| crystal | symmetry | case | theory | remark | cell volume per atom [Å3/atom] | measured |
|---|---|---|---|---|---|---|
| monoclinic AlB5N6 | Cm, no. 8 | (001)-plane biaxial strain: +2.4% | MACE-MPA-0 (machine-learned potential) | - | 6.9 | - |
| Pd | - | - | r2SCAN meta-GGA | - | 14.9 | volume = 14.75 Å³/atom (diffraction) |
| AlN (aluminum nitride) | - | (11-20)-plane biaxial strain: -1.5% | GGA-PBE | - | 10.4 | unstrained AlN (P63mc): volume = 10.43 Å³/atom (diffraction) |
| tetragonal YGaN2 (yttrium gallium nitride) | I4_1/amd, no. 141 | - | PET-OMat-S (machine-learned potential) | - | 12.7 | - |
| monoclinic YAlGa6N8 (yttrium aluminum gallium nitride) | C2/m, no. 12 | - | SevenNet-0 (machine-learned potential) | - | 10.3 | - |
| rhombohedral GeSi5C2 | R3m, no. 160 | (0001)-plane biaxial strain: -1% | GGA-PBEsol | - | 14.1 | - |
| monoclinic WO3 (tungsten oxide) | P2_1/c, no. 14 | - | TPSS | doubtful | 14.3 | WO3 (P4/nmm): volume = 13.83 Å³/atom (diffraction) |
| tetragonal CdSnO2 (cadmium tin oxide) | P4/nmm, no. 129 | at 0.5 GPa | DFT-LDA | - | 15.0 | - |